Simulation summary

spinel SiGe$_{2}$N$_{4}$ / PBE / one-third of the trace of the high-frequency dielectric tensor 6.436
rock-salt lithium chloride / LDA / one-third of the trace of the high-frequency dielectric tensor 3.063 / long-wavelength index of refraction (isotropic average) 1.750 / extraordinary minus ordinary refractive index 0.000; vs measured: electronic permittivity = 2.7 (table mostly at 300 K), refractive index = 1.662 (at 589.3 nm, immersion method)
HfGeO4 (P2/c) / PBE / one-third of the trace of the high-frequency dielectric tensor 4.205 / long-wavelength index of refraction (isotropic average) 2.051
BPS$_{2}$O$_{2}$ (C2, #5) / PBEsol / one-third of the trace of the high-frequency dielectric tensor 4.357 / long-wavelength index of refraction (isotropic average) 2.087
InScO$_{3}$ (R3c, #161) / r2SCAN / one-third of the trace of the high-frequency dielectric tensor 4.356 / long-wavelength index of refraction (isotropic average) 2.087 / extraordinary minus ordinary refractive index -0.062
defect chalcopyrite CdGa2Se4 (I-4) / PBEsol / one-third of the trace of the high-frequency dielectric tensor 7.788 / long-wavelength index of refraction (isotropic average) 2.791; vs measured: electronic permittivity = 6.2 (along c)
vacancy-ordered double perovskite Cs2PtCl6 (Fm-3m) / r2SCAN / one-third of the trace of the high-frequency dielectric tensor 2.996 / long-wavelength index of refraction (isotropic average) 1.731 / extraordinary minus ordinary refractive index 0.000; vs measured: refractive index = 1.757 (on a powder)
CaCsBrCl$_{2}$ (P4/mmm, #123) / PBEsol / one-third of the trace of the high-frequency dielectric tensor 2.838 / long-wavelength index of refraction (isotropic average) 1.685 / extraordinary minus ordinary refractive index 0.014